DFT results

When CdGe2O5(100) [P-1, triclinic] (9.7 Å film) is calculated with HSEsol, the calculated direct band gap is 3.393 eV.

We ran TM on Pd6MnV2 [C2/m, monoclinic] (remark: doubtful: it includes the strain energy of another functional's geometry) and found that its formation energy is -0.20 eV/atom.

We ran SevenNet-0 (machine-learned potential) on the (10-10) surface of Ta2Ni3Zn [P63/mmc] (8.4 Å film) and found that its surface energy per unit area is 2.03 J/m^2.

We ran EAM (force field) on Ti2CuAl2 [Fmm2] and found that its cell volume per atom is 16.3 Å³/atom.

We ran OFR2 on a neutral missing Nb atom (VNb) (site 3 of 5) in SnAl3Nb12 [Pmmm, orthorhombic] (32-atom cell, from the pure elements) (remark: doubtful: it includes the strain energy of another functional's geometry) and found that its formation energy is 2.48 eV.

We ran HISS on Ga2SiS [I-42d, tetragonal] and found that its calculated bandgap is 2.33 eV.

We ran DFT (r2SCAN) on the (11-20) surface of AgInSeTe [R3m] (4.4 Å film) and found that its avg. NN distance rNN is 2.632 Å, its vertical distance between the film's topmost and bottommost nuclei is 3.428 Å and its separation of the closest pair of atoms is 2.567 Å.

We ran hybrid DFT (HSE06) on the (100) surface of MgZn2SSe2 [I-4m2] (7.9 Å film) and found that its avg. NN distance rNN is 2.388 Å, its vertical distance between the film's topmost and bottommost nuclei is 6.511 Å and its separation of the closest pair of atoms is 2.297 Å.

We ran DFT (PBEsol) on a neutral missing Ga atom (VGa) (site 7 of 7) in Ga7P4As2Sb [Cm, monoclinic] (42-atom cell) and found that its calculated occupied-unoccupied gap is 0.000 eV.

We ran DFT (r2SCAN) on a substitutional Ca impurity at the vanadium site (Ca(V)) in α-V2Zn3O8 (1 in 4) (remark: doubtful) and found that its cell spin magnetic moment is 3 μB and its maximum local spin moment is 0.762 μB.

When PtTaZrGe2 [Cm, monoclinic] is calculated with hybrid DFT (HSE06) (remark: doubtful: the cell and its end members may not have kept one structure), the mixing enthalpy with respect to C2/m Zr2PtGe2 and C2/m Ta2PtGe2 is 25.05 meV atom⁻¹.

We ran WC on a substitutional Sb impurity at the Si site (SbSi) in SiGeO4 [Cmmm, orthorhombic] (1 in 4) (remark: doubtful: it includes the strain energy of another functional's geometry) and found that its substitution energy E_sub is 6.74 eV.

When the (101) surface of Cu2O [P43212] (3.5 Å film) is calculated with DFT (PBEsol) (remark: doubtful: the cells may differ in a second way, such as a distortion that only some of them made, so their differences needn't come from the stated change), the surface energy per unit area is 0.50 J/m^2.

When a neutral Ti vacancy (4-fold site) in Ti3Ge2 [P4/mbm] (30-atom cell) is calculated with DFT (PBEsol), the near-Fermi-level density of states (DOS, window half-width ≈ 0.4 eV) is 0.787 states/eV per atom.

We ran hybrid DFT (HSE06) on chalcopyrite MgGeP2 and found that its calculated widest DOS gap near the Fermi level EF is 2.144 eV and its calculated occupied-unoccupied gap is 2.144 eV. Measurements on MgGeP2 (sphalerite, F-43m) find a band gap of 2.0 eV.

We ran BEEF-vdW on a neutral missing Ba atom (VBa) in Ga4Au3PdBa2 [P-4m2, tetragonal] (30-atom cell) and found that its near-Fermi-level density of states (DOS, window half-width ≈ 0.4 eV) is 0.517 states/eV per atom.

We ran hybrid DFT (HSE06) on a neutral missing Rh atom (VRh) in Pt3RhCa2 [R-3m, rhombohedral] (24-atom cell, from the pure elements) (remark: doubtful: it includes the strain energy of another functional's geometry) and found that its formation energy is 1.63 eV.

When neutral antisite B on the Ga sublattice (BGa) (site 1 of 4) in Ga4BAs3Sb2 [R3m, rhombohedral] (40-atom cell) is calculated with DFT (r2SCAN), the average outward displacement of the defect's nearest neighbors is -0.237 Å and the maximum host-atom displacement is 0.244 Å.

When Mg substituting for Ba in Ba2LaTaO6 [R-3] (1 in 6) is calculated with r2SCAN+rVV10, the calculated widest DOS gap near the Fermi level EF is 4.067 eV and the calculated occupied-unoccupied gap is 4.067 eV.

We ran rVV10 on NiPdCoMn [P42/mmc, tetragonal] and found that its near-Fermi-level density of states (DOS, window half-width ≈ 0.4 eV) is 1.301 states/eV per atom, its spin polarisation in the vicinity of the Fermi level is 5.81 % and its maximum local spin moment is 2.975 μB.

We ran DFT (r2SCAN) on BaN3Cl [P21/m, monoclinic] and found that its electron effective mass is 1.03 m₀.

We ran DFT (PBEsol) on a neutral missing Mg atom (VMg) in LaMgSi2 [I41/amd, tetragonal] (32-atom cell, from the pure elements) and found that its formation energy is 1.54 eV.

When a substitutional Zr impurity at the Hf site (ZrHf) (14-fold site) in Al2Cu3NiHf2 [P3m1, trigonal] (1 in 8) is calculated with hybrid DFT (HSE06), the substitution energy E_sub is -0.12 eV.

When Ge8SnSe7 [P1, triclinic] (close pair) is calculated with r2SCAN+rVV10, the energy change ΔE on forming the pair from isolated defects is -0.482 eV.

We ran r2SCAN+D3(BJ) on a neutral S vacancy in Hf2STe3 [C2/m] (36-atom cell) and found that its average outward displacement of the defect's nearest neighbors is 0.433 Å and its maximum host-atom displacement is 0.481 Å.

We ran MACE-MPA-0 (machine-learned potential) on Zn2AgCu3Sr4 [Cm, monoclinic] and found that its formation energy is -0.16 eV/atom.

When the (11-20) surface of VHfNbC3 [P3m1] (6.2 Å film) is calculated with DFT (PBEsol), the near-Fermi-level density of states (DOS, window half-width ≈ 0.2 eV) is 0.396 states/eV per atom.

We ran HISS on Cu substituting for Nb in WC-type NbN [P-6m2] (1 in 18) and found that its near-Fermi-level density of states (DOS, window half-width ≈ 0.4 eV) is 0.086 states/eV per atom.

When AgCd2AlS4 [I-42m] is calculated with PET-MAD-S 1.6 (machine-learned potential), the formation energy is -0.89 eV/atom.

When a substitutional Ge impurity at the Sb site (GeSb) in ZnCaSbH [R-3m, rhombohedral] (1 in 8) is calculated with r2SCAN+SOC, the calculated widest DOS gap near the Fermi level EF is 0.403 eV and the calculated occupied-unoccupied gap is 0.000 eV.

When a substitutional Sc impurity at the Ta site (ScTa) in M'-TaYO4 [P2/c, monoclinic] (1 in 4) is calculated with hybrid DFT (HSE06), the calculated widest DOS gap near the Fermi level EF is 3.625 eV, the calculated occupied-unoccupied gap is 2.013 eV, the cell spin magnetic moment is 2 μB and the maximum local spin moment is 0.812 μB. In the lab, TaYO4 (P2/c) shows an optical gap of 5.1 eV (at an unstated temperature, from absorption and luminescence, on a powder).

We ran r2SCAN+SOC on Si substituting for Ga (site 3 of 4) in In4Ga4P3As5 [P3m1] (1 in 12) (remark: doubtful) and found that its substitution energy E_sub is 1.56 eV.